First-principles data

When orthorhombic MgCdSe2 (space group Fdd2) is calculated with PET-OMat-S (machine-learned potential), the average volume per atom is 28 Å^3/atom.

Experimentally, unstrained WO3 (P21/c) has a volume of 13.22 Å³/atom (diffraction). We ran PET-OMat-S (machine-learned potential) on monoclinic tungsten trioxide (space group P2_1/c) (biaxially strained by +0.8% in the (001) plane) (remark: doubtful) and found that its average volume per atom is 15 Å^3/atom.

When trigonal ScInGa2O6 (space group P-3m1) (biaxially strained by +2% in the (0001) plane) is calculated with DFT-PBEsol, the a is 3.377 Å, the unit-cell edge length c is 11.64 Å, the ρ_calc is 5.709 g/cc, the avg. NN distance rNN is 1.983 Å, the d_min(O–first shell) is 1.918 Å and the distance from O to its farthest first-shell neighbor is 2.204 Å.

When hexagonal La2YAlO6 (space group P-6m2) is calculated with DFT-r2SCAN, the calculated direct band gap is 4.191 eV.

We ran PET-OMat-S (machine-learned potential) on Cu3Mn (space group Pmmm) (-3% biaxial strain in the (001) plane) (remark: doubtful: it relaxed to a cell whose proportions differ from the given one's by over 8%) and found that its strain energy Es is 10.86 meV per atom and its mean in-plane stress (negative in compression) is -4.573 GPa.

We ran DFT (LDA) on BaMgGe (space group P4/nmm) and found that its calculated bandgap is 0.0 eV.

We ran DFT-PBE on orthorhombic Zr2TiSiO8 (space group Cmmm) (remark: without LO-TO splitting) and found that its highest phonon wavenumber at q = 0 (without LO–TO splitting) is 787 cm⁻¹.

We ran DFT-PBE on orthorhombic Co2Ni2AlSi7 (space group Fmm2) and found that its mean density of states in a window of roughly ±0.4 eV centred on EF is 0.266 states/eV per atom.

When Ba2InVO6 (space group P4/mmm) is calculated with DFT-PBE, the average volume per atom is 14 Å^3/atom.

When cubic cesium lead bromide is calculated with GW (G₀W₀@PBE), the calculated direct band gap is 2.734 eV.

When tetragonal Sr2TiSnO6 (space group P4/mmm) is calculated with PET-OMat-S (machine-learned potential), the average volume per atom is 13 Å^3/atom.

When monoclinic Ga4Te2SeS (space group Cm) is calculated with DFT-PBEsol (remark: doubtful), the effective mass of electrons is 0.15 m_0.

When Sn4S2SeTe (space group Pm) (+0.5% biaxial strain in the (100) plane) is calculated with PBE0@PBE, the calculated direct band gap is 1.798 eV.

When CaMg2 (space group P63/mmc) is calculated with DFT-PBEsol, the ρ_calc is 1.778 g/cc and the avg. NN distance rNN is 3.225 Å.

We ran DFT-PBEsol on HfTi2SiO8 (space group Pm) and found that its directional harmonic mean hole mass ⟨1/mh*⟩⁻¹ is 1.839 m_0.

We ran DFT-PBE on Cr2ZrTiN4 (space group Pmm2) (+1.5% uniaxial strain along [010]) and found that its calculated bandgap is 0.0 eV.

We ran DFT (LDA) on hexagonal Li4CuAsF3 (space group P6/mmm) (+2.25% uniaxial deformation along [0001]) and found that its mean density of states in a window of roughly ±0.2 eV centred on EF is 0.454 states/eV per atom.

When 1T-niobium diselenide is calculated with GFN1-xTB (tight binding) (remark: without LO-TO splitting), the highest phonon wavenumber at q = 0 (without LO–TO splitting) is 274 cm⁻¹.

We ran DFT (LDA) on orthorhombic In2AlN3 (space group Immm) and found that its Hill shear modulus is 124.8 GPa and its aggregate Young's modulus Y (VRH) is 311.9 GPa.

We ran DFT-PBE on rhombohedral Ba2LaTaO6 (space group R-3) and found that its average volume per atom is 17 Å^3/atom.

We ran GFN1-xTB (tight binding) on trigonal In2GaP3 (space group P3m1) (under +3.6% shear between [1-100] and [11-20]) and found that its strain energy Es is 3.168 meV per atom and its tangential stress is 1.135 GPa.

We ran DFT (LDA) on CuCr2S4 (space group Fd-3m) and found that its mean density of states in a window of roughly ±0.4 eV centred on EF is 0.469 states/eV per atom, its spin polarization P close to the Fermi level is 76.23 % and its largest local spin magnetic moment μ_spin is 2.438 μB.

When monoclinic Mg4S3Te (space group Cm) (pressure: 4 GPa) is calculated with DFT-PBE, the a is 14.78 Å, the lattice constant b is 4.118 Å, the unit-cell edge length c is 7.026 Å, the ρ_calc is 2.806 g/cc and the avg. NN distance rNN is 2.454 Å.

We ran DFT-PBEsol on tetragonal Ir2Cu (space group I4/mcm) (biaxially strained by +2% in the (001) plane) and found that its a is 6.239 Å, its unit-cell edge length c is 4.237 Å, its ρ_calc is 18.04 g/cc, its avg. NN distance rNN is 2.397 Å, its d_min(Ir–first shell) is 2.537 Å and its distance from Ir to its farthest first-shell neighbor is 2.829 Å.

We ran DFT (LDA) on Mn2Al2PbGe (space group P4mm) and found that its average volume per atom is 16 Å^3/atom.

We ran PET-OMat-S+D3(BJ) (machine-learned potential) on cubic KSrHfBiO6 (space group F-43m) (+1.5% biaxial (111) strain at constant perpendicular cell length) and found that its strain energy Es is 6.439 meV per atom and its mean in-plane stress (negative in compression) is 4.588 GPa.

When rhombohedral MgHgS2 (space group R3m) is calculated with DFT-PBEsol, the Debye temperature (elastic) is 211.5 K.

As measured, CaSe (Fm-3m) has a band gap of 3.85 eV. We ran DFT-HSE06 on rock-salt calcium selenide and found that its calculated bandgap is 3.1 eV.

When In2CS (space group P3m1) is calculated with revPBE (remark: doubtful: it includes the strain energy of another functional's geometry), the ΔEf is 0.3 eV per atom.

When unstrained ZnTe (F-43m) is measured, the band gap is 2.39 eV (2 K). We ran HSE06@PBE on cubic zinc telluride (ZnTe) (space group F-43m) (+2.25% biaxial (001) strain at constant perpendicular cell length) and found that its calculated bandgap is 1.9 eV.

Experiment gives Si0.5Ge0.5 (alloy, amorphous) an optical gap of 1.45 eV (film, hydrogenated a-Si,Ge:H, about 50 at.% Ge, glow discharge, Tauc plot). When SiGe (space group P3m1) (+3.6% biaxial strain in the (0001) plane, other dimensions held) is calculated with WC (remark: doubtful: the gap is so narrow that the bands may be crossed or inverted), the calculated bandgap is 0.1 eV.

We ran HSE06@PBE on orthorhombic Mg3ZnO4 (space group Pmmm) (-3% [100] uniaxial strain, lateral dimensions fixed) and found that its calculated bandgap is 5.2 eV.